DFT results

## hexagonal tungsten disilicide (space group No. 180), ε_biax = +0.8% in the (0001) plane
DFT-PBE results
V/N: 13.8 A^3/atom
experimental value: unstrained WSi2 (I4/mmm): volume = 13.48 Å³/atom (diffraction)

## ReMoS2Se2 (space group No. 156)
PBE+D3(BJ) results
formation energy: -0.55 eV per atom

## HfTa2Nb2C5 (space group No. 44)
DFT (LDA) results
computed electronic band gap: 0.00 eV

## γ-CuTi-type ZrAg
PET-OMat-S (machine-learned potential) results
V/N: 20.3 A^3/atom
experimental value: volume = 19.85 Å³/atom (diffraction)

## ordered MgSe0.4Te0.6 (space group No. 8)
DFT-PBEsol results
computed electronic band gap: 2.10 eV

## SnO (tin monoxide), freestanding sheet, ε_biax = +4% in plane
DFT (LDA) results
strain energy: 27.07 meV atom⁻¹
average in-plane stress (tensile positive): 2.792 N/m

## RbMgMnF6 (space group No. 74)
PBE+U results
formation energy: -3.25 eV per atom

## GeSi4C5 (space group P3m1)
PET-MAD-S 1.6 (machine-learned potential) results
bulk modulus K: 203 GPa

## ZrTiSiGe (space group Pm)
PET-MAD-S 1.6 (machine-learned potential) results
bulk modulus K: 126 GPa

## Al2InGa3As6 (space group P31m), -0.8% biaxial strain in the (0001) plane
DFT-PBEsol results
directionally averaged hole effective mass (harmonic mean): 0.123 m₀
strain energy: 1.465 meV atom⁻¹
direction-averaged in-plane stress σ_ip (positive for tension): -1.260 GPa

## WPtS4 (space group P-6m2)
DFT-PBEsol results
DOS within ~0.2 eV of E_F: 0.527 states/eV per atom

## NbTiCN (space group No. 156)
DFT (r2SCAN) results
DOS within ~0.2 eV of E_F: 0.409 states/eV per atom
average electron speed at the Fermi level: 3.422 10⁵ m/s

## LiCaHSnO4 (space group No. 4)
DFT-PBEsol results
computed minimum vertical band gap: 2.695 eV

## Nb2SiS (space group No. 44), in the Nb2GeS lattice
PW91 results
average electron speed at the Fermi level: 3.116 10⁵ m/s

## CaPbHf2O6 (space group Pmm2)
LAK results
V/N: 14.2 A^3/atom

## Zr2FeSe2S2 (space group No. 8)
SevenNet-l3i5+D3(BJ) (machine-learned potential) results
bulk modulus K: 66 GPa